Computed values

PET-MAD-S 1.6 (machine-learned potential) run on MgSiAs2O8 [Amm2, #38], +2% uniaxial strain along [010] finished: ΔE vs. the undeformed cell = 3.670 meV per atom, uniaxial stress (tension positive) = 5.230 GPa
PBEsol run on V3Te4 [C2/m, #12] finished: density = 7.486 g/cm3, ⟨d_NN⟩ = 2.644 angstrom, lattice constant a = 13.98 angstrom, unit-cell edge length b = 3.561 angstrom, unit-cell edge length c = 6.568 angstrom, conventional-cell β = 115.9 deg; vs lab value: a = 14.099, b = 3.715, c = 6.687 Å (single crystal, single-crystal diffraction, on the paper's own axes)
PBE run on YAlO3 [R-3c] finished: lowest optical phonon frequency at Γ (imaginary shown as negative) = 25.33 cm^-1, one-third of the trace of the high-frequency dielectric tensor = 4.238, orientationally averaged refractive index in the long-wavelength limit = 2.059, optical birefringence (extraordinary minus ordinary) = -0.047; vs lab value: YAlO3 (Pnma): size of the birefringence 0.017 (single crystal, at 589 nm); YAlO3 (orthorhombic distorted perovskite (Pbnm), Pnma): electronic permittivity 3.7 (single crystal, along c, 300 K, spectroscopic ellipsometry); YAlO3 (orthorhombic, Pnma): refractive index 1.938 (single crystal, at 589 nm, birefringent)
revTPSS run on Hf2TiN3 [P-3m1] finished: density of states N(E) averaged over approximately E_F ± 0.2 eV = 0.343 states/eV per atom
PBE+U run on CrAgS2 [R3m, #160], -2% uniaxial strain along [0001] finished: net magnetization = 0.75 μB per atom
PBE+D3(BJ) run on SnO2 [P6_222, #180] finished: mean atomic volume = 22.9 Å³ per atom; vs lab value: SnO2 (P42/mnm): volume 11.92 Å³/atom (diffraction)
PBE run on MoTiAg2O6 [P4/mmm, #123] (remark: without LO-TO splitting) finished: ω_max(Γ) = 728 cm^-1
PBEsol run on famatinite-type Cu3AsSe4, -1.5% uniaxial strain along [001] finished: mean transverse strain ε_trans = 0.594 %
EAM (force field) run on PdNi3 [Cmmm] finished: lowest optical phonon frequency at Γ (imaginary shown as negative) = 92.77 cm^-1
PBEsol run on Co3Ni [P63/mmc] finished: density of states N(E) averaged over approximately E_F ± 0.2 eV = 0.677 states/eV per atom, spin polarisation in the vicinity of the Fermi level = -53.36 %, largest local magnetic moment (spin contribution) = 1.615 Bohr magnetons, relative total energy (P2/m phase taken as zero) = -14.23 meV per atom
PBE run on AlGaLu2O6 [R3, #146] finished: bulk modulus B = 144 GPa
PBE+D3(BJ) run on Bi3InS3Se3 [R3m], -1% biaxial strain in the (001) plane finished: mean atomic volume = 25.8 Å³ per atom